DFT results

compound; symmetry; case; method; calculated VBM–CBM gap [eV]; observed
L12 SnPt3; Pm-3m, no. 221; ε_biax = +1% in the (111) plane, all other strains zero; vdW-DF-C09; 0.00; -
γ-H2CdO2; -; +1% equibiaxial strain in (001); GLLB-SC; 3.91; H2CdO2 (P-3m1): band gap = 4.45 eV (nanostructure, 40 nm, optical absorption)
monoclinic InYLi2SeS3; Pm, no. 6; -; AM05; 1.00; -
cubic HgBaNaSb; F-43m, no. 216; same cell size and shape as NaCaHgSb; r²SCAN+rVV10; 0.83; -
Y2O2Te; I4/mmm; -; TASK; 2.16; -
monoclinic ordered SnS0.6Te0.4; C2/m, no. 12; -; HSE06 hybrid DFT; 0.00; -
tetragonal Cu2AgMg; P4/mmm, no. 123; -; HSE06 hybrid DFT; 0.00; -
hexagonal Ir3Mo; P6_3/mmc, no. 194; +1.5% equibiaxial strain in (0001); HISS; 0.00; -
tetragonal Ca4ClF3At4; I-42m, no. 121; -; HSE06+D3; 3.98; -
monoclinic SnMgP2O8; C2/m, no. 12; ε_biax = -1.5% in the (100) plane, all other strains zero; DD-RSH-CAM; 7.53; -
tetragonal InScLu; P4/nmm, no. 129; same cell size and shape as LaScIn; DFT (PBEsol); 0.00; -
rhombohedral In3BP3As; R3m, no. 160; -; SOGGA; 0.00; -
trigonal ZnMg5Te6; P-31m, no. 162; -1% [0001] uniaxial strain; HISS+SOC; 0.49; -
tetragonal ZnCu4Ge2; P4/mmm, no. 123; -; r2SCAN meta-GGA; 0.00; -
monoclinic ordered MgLaLiSi1.5Ge0.5; C2, no. 5; -; HSE06 hybrid DFT; 0.00; -
cubic Cr3Ge; Pm-3n, no. 223; -; DFT-LDA; 0.00; band gap = 0 eV (A15, a metal, no gap)
cubic SnInPt; F-43m, no. 216; -; HSE06 hybrid DFT; 0.00; -
hexagonal SnCuLa3Se7; P6_3, no. 173; ε_biax = +2.4% in the (0001) plane, all other strains zero; HSE06 hybrid DFT; 2.34; -
tetragonal BeK2O2; I4/mmm, no. 139; -; HSE06 hybrid DFT; 4.23; -
alpha-molybdenum ditelluride; -; under uniaxial strain of -1.5% in the [0001] direction, other dimensions fixed; DD-r²SCANH; 1.03; unstrained MoTe2 (2H, P63/mmc): band gap = 1.0 eV
YPt2B2C; I4/mmm; -; HSE12; 0.00; band gap = 0 eV (LuNi2B2C type, a metal, no gap)
trigonal lithium iodide; P-3m1, no. 164; -; vdW-DF2; 3.85; LiI (NaCl structure, Fm-3m): band gap = 6.1 eV
orthorhombic HfCu2Rb2S4; C222, no. 21; -; HSE06 hybrid DFT; 3.31; -
GeO2; P1; -; HISS; 6.93; GeO2 (rutile, P42/mnm): optical gap = 5.35 eV (direct-allowed transition)
Na2CdCl4; Cmmm; -; DFT-LDA; 4.02; -
β-gallium oxide; -; -2% equibiaxial strain in (001); HSE06 hybrid DFT; 4.37; unstrained Ga2O3 (β, C2/m): band gap = 4.85 eV
rhombohedral ordered Si0.5Ge0.25Sn0.25; R3m, no. 160; ε_biax = +2.4% in the (0001) plane, all other strains zero; HSE06 hybrid DFT; 0.31; -
tetragonal ordered Sn0.5Si0.5O2; I-4, no. 82; at a pressure of 2.5 GPa; HSE06 hybrid DFT; 5.25; -
orthorhombic AlBN2; Pmc2_1, no. 26; -0.5% equibiaxial strain in (001); r²SCANh; 5.56; -
tetragonal magnesium tin nitride; I-42d, no. 122; +2% [100] uniaxial strain; DSH; 2.40; unstrained MgSnN2 (alloy, Fm-3m): band gap = 2.3 eV
trigonal Ti2TaSiC4; P3m1, no. 156; under uniaxial strain of -2.4% in the [0001] direction, other dimensions fixed; HSEsol; 0.00; -
monoclinic Al4In2AsP3Sb2; C2, no. 5; -; HSE06 hybrid DFT; 1.18; -